We ran HSE06 hybrid DFT on stannite-type CZTSe and found that its computed VBM–CBM gap is 0.62 eV. When Cu2ZnSnSe4 (kesterite, I-4) is measured, the band gap is 1.0 eV (approximate value).
When Ta2TiSi2C5 in P3m1 (P3m1 order with 30% unlike pairs) is calculated with r2SCAN meta-GGA, the computed VBM–CBM gap is 0.00 eV.
When ErZrBi intermetallic in P4/nmm, tetragonal is calculated with LDA (VWN), the computed VBM–CBM gap is 0.00 eV.
When hcp krypton (under an applied pressure of 1.5 GPa) is calculated with PBE0, the computed VBM–CBM gap is 9.47 eV. As measured, Kr (solid) at ambient pressure has a band gap of 11.6 eV (between occupied and unoccupied single-particle bands).
We ran HSE06+D3(BJ) on C16H22S8 in P-1, triclinic (remark: doubtful: the cell isn't fully relaxed) and found that its computed VBM–CBM gap is 1.84 eV.
We ran HSE06 hybrid DFT on Cd4HgSeTe4 in I4mm and found that its computed VBM–CBM gap is 0.00 eV.
When LiTiPtGa in F-43m is calculated with HSE12s, the computed VBM–CBM gap is 1.59 eV.
We ran HSE06+D3(BJ) on VWS3Se in P3m1, trigonal (under an applied pressure of 2 GPa) and found that its computed VBM–CBM gap is 0.00 eV.
We ran r2SCAN meta-GGA on ruthenium ((0001) in-plane biaxial strain of +1.6%, no out-of-plane cell relaxation) and found that its computed VBM–CBM gap is 0.00 eV. In experiments on unstrained Ru (P63/mmc), the band gap is 0 eV (a metal, no gap).
When yttrium germanide (YGe2) in I4_1/amd, tetragonal is calculated with HSE06 hybrid DFT, the computed VBM–CBM gap is 0.00 eV. Measurements on YGe2 (I41/amd) find a band gap of 0 eV (Cc (tetragonal), a metal, no gap).
We ran SCAN on HgSc4P4Te in R3m, rhombohedral and found that its computed VBM–CBM gap is 0.00 eV.
We ran r2SCAN-L on WAs2 in Cmc21 (-1.5% uniaxial strain along [001], other dimensions held) and found that its computed VBM–CBM gap is 0.00 eV.
When PtCo2Ni9 intermetallic in P4/mmm, tetragonal (under an applied pressure of 4 GPa) is calculated with HSE06 hybrid DFT (remark: doubtful: the cell isn't fully relaxed), the computed VBM–CBM gap is 0.00 eV.
When Pb3SSeTe in Imm2 is calculated with HSE06 hybrid DFT, the computed VBM–CBM gap is 0.77 eV.
When Rh5Pd intermetallic in P-3m1, trigonal is calculated with DFT (PBEsol), the computed VBM–CBM gap is 0.00 eV.
We ran DFT (PBEsol) on Ru2CuAl2Ga intermetallic in I4/mmm, tetragonal (with the lattice vectors of Fe2CuAl2Ga) and found that its computed VBM–CBM gap is 0.00 eV.
We ran HSE06+D3 on COTe in R3m, rhombohedral (+2% strain along [11-20], no Poisson relaxation) and found that its computed VBM–CBM gap is 4.02 eV.
We ran TM on Pb2BiSbTe5 in P1, triclinic (with the lattice vectors of Sn2BiSbTe5) and found that its computed VBM–CBM gap is 0.32 eV.
When copper cadmium gallium sulfide (CuCd2GaS4) in I-42m, tetragonal (-1.5% strain along [001], no Poisson relaxation) is calculated with HSE06 hybrid DFT, the computed VBM–CBM gap is 1.98 eV.
When VZnCd2Al3 intermetallic in C2/m, monoclinic is calculated with HSE12, the computed VBM–CBM gap is 0.00 eV.
When La2AgAuO4 in P-1 (+2% uniaxial strain along [010]) is calculated with DD-r2SCANH, the computed VBM–CBM gap is 3.42 eV.
When silicon monotelluride in Imma, orthorhombic is calculated with r2SCAN+D3(BJ), the computed VBM–CBM gap is 0.00 eV. Experimentally, SiTe (amorphous) has an optical gap of 1.24 eV (mobility edge to mobility edge transition, pump-probe reflectivity).
When magnesium gallium tin nitride (MgGa2SnN4) in Pmm2, orthorhombic (uniaxial strain ∥ [010]: -3.6%) is calculated with HSE06 hybrid DFT, the computed VBM–CBM gap is 1.78 eV.
When lead zirconium selenide (PbZrSe3) in Pm-3m, cubic is calculated with r2SCANh+SOC, the computed VBM–CBM gap is 0.24 eV.